orthorhombic InB₇N₈ (space group Amm2, No. 38) was studied in PBE+D3(BJ), where its electron effective mass equals 0.64 m_e.
Within r2SCAN+rVV10, cubic YPb₃ (space group Pm3̄m, No. 221) is found to have a cell volume per atom of 28.3 Å^3/atom. In the lab, it shows a volume of 28.05 Å³/atom (diffraction).